How well do first-principles methods describe IrBr3 (C2/m)?

Cohesive energy. Measurements give 3.06 eV per atom (heats of formation). Calculations give 3.4 eV/atom with r2SCAN+rVV10.

Formation energy. Experiment gives -177.8 kJ/mol, or -0.4607 eV/atom (formation enthalpy, 298.15 K) and -33.1 kcal/mol, or -0.359 eV/atom (formation enthalpy, 298 K). Calculations give -0.599 eV/atom with r2SCAN+D3(BJ), -0.481 eV/atom with PBE+D3(BJ), -0.517 eV/atom with SevenNet-0+D3(BJ) (machine-learned potential), -0.386 eV/atom with r2SCAN+rVV10, -0.538 eV/atom with rev-vdW-DF2 and -0.565 eV/atom with rVV10.

Density. In the lab it is 6.82 g/cm³ (monoclinic, 298 K). Calculations give 6.798 g/cm³ with r2SCAN+D3(BJ) and 6.85 g/cm³ with r2SCAN+rVV10.

Volume. In the lab it is 25.96 Å³/atom (diffraction). Calculations give 26.95 Å³/atom with rVV10, 26.37 Å³/atom with r2SCAN+D3(BJ), 26.27 Å³/atom with PBE+D3(BJ), 26.8 Å³/atom with rev-vdW-DF2, 26.15 Å³/atom with SevenNet-0+D3(BJ) (machine-learned potential) and 26.17 Å³/atom with r2SCAN+rVV10.